[SevenNet-l3i5 (machine-learned potential)] NiRhCo2 (P3m1): volume per atom = 12 Å3/atom
[r2SCAN+rVV10] HfNbSi2 (Pmmm): DOS within ~0.2 eV of EF = 0.497 states/eV per atom, avg. Fermi velocity vF = 5.754 10⁵ m/s
[PBE] Ba2ZrSnO6 (P4/mmm): formation energy per atom = -2.7 eV atom⁻¹
[PBEsol] gamma-Ca2SiO4 (Pnma): harmonic mean of the directional hole effective masses = 3.556 m0
[SevenNet-l3i5 (machine-learned potential)] Bi2MnFeO6 (R3), biaxial ε∥ = +1.5%, (0001) plane: E_strained − E_unstrained = 4.144 meV per atom, average of the two in-plane principal stresses (tension taken as positive) = 3.425 GPa
[PBEsol] Ga2Al2SnO8 (C2/m): low-frequency dielectric constant = 10
[PBEsol] Rb2AgInBr6 (Fm-3m), biaxial ε∥ = +1.2%, (001) plane: volume per atom = 32 Å3/atom
[SCAN] Sr2HfO4 (I4/mmm), same cell size and shape as Sr2TiO4: theoretical Eg^dir = 4.603 eV
[PBE0] SiGe (Ama2), ε = +1.6% along [100], all other strain components zero: theoretical Eg^dir = 1.692 eV
[r2SCAN] RuTiS4 (Cmmm), external pressure of 10 GPa: DOS within ~0.2 eV of EF = 0.555 states/eV per atom
[r2SCAN] CaCu5-type LaCo5: DOS within ~0.2 eV of EF = 1.333 states/eV per atom, DOS spin polarization near EF = -77.95 %, maximum local spin moment = 1.754 Bohr magnetons [measured: ordered moment = 1.6 μB (for Co, 293 K, time-of-flight neutron powder diffraction)]
[PBEsol] A15 Nb3Al, biaxial ε∥ = +1%, (110) plane: volume per atom = 17 Å3/atom
[PBE] Mg2AgGe (F-43m): formation energy per atom = 0.0 eV atom⁻¹
[PBE] pre-perovskite PbTiO3: volume per atom = 15 Å3/atom [measured: volume = 14.65 Å³/atom (293 K, diffraction)]
[revPBE+D3(BJ)] Tl (P63/mmc): volume per atom = 30 Å3/atom [measured: volume = 28.04 Å³/atom (5 K, diffraction)]
[PBE] Ta3NbRu4 (Pmmm), external pressure of 6 GPa: theoretical VBM–CBM gap = 0.0 eV
[PBE] TiZrS2Se2, two-dimensional crystal: nearest-neighbor distance averaged over all atoms = 2.521 Å, thickness d from the bottommost to the topmost atom = 3.272 Å, lattice parameter a = 3.597 Å, unit-cell parameter b = 6.254 Å, ⟨d⟩ from the Zr site to its 6 NNs = 2.635 Å
[LDA] PbCd3Se4 (R3m): formation energy per atom = -0.4 eV atom⁻¹
[PBE+D4] KLiTe2 (P63/mmc): lowest optical phonon frequency at Γ (imaginary shown as negative) = -44.39 cm⁻¹
[MACE-MPA-0 (machine-learned potential)] W2Mo2SeTe7 (P3m1) (remark: doubtful: it includes the strain energy of another functional's geometry): formation energy per atom = -0.2 eV atom⁻¹
[EAM (force field)] AgCuAl (R3m): volume per atom = 15 Å3/atom
[PET-MAD-S 1.6 (machine-learned potential)] SrCa3Hg2Sn2 (P-4m2): volume per atom = 29 Å3/atom
[PBEsol] Ga2GeSiO7 (Cm): ρ_calc = 4.896 g/cm^3, nearest-neighbor distance averaged over all atoms = 1.733 Å, lattice parameter a = 6.161 Å, unit-cell parameter b = 8.247 Å, lattice constant c = 4.842 Å, conventional-cell β = 103.8 deg
[PBEsol] CuAsSe2 (I-42d): volume per atom = 24 Å3/atom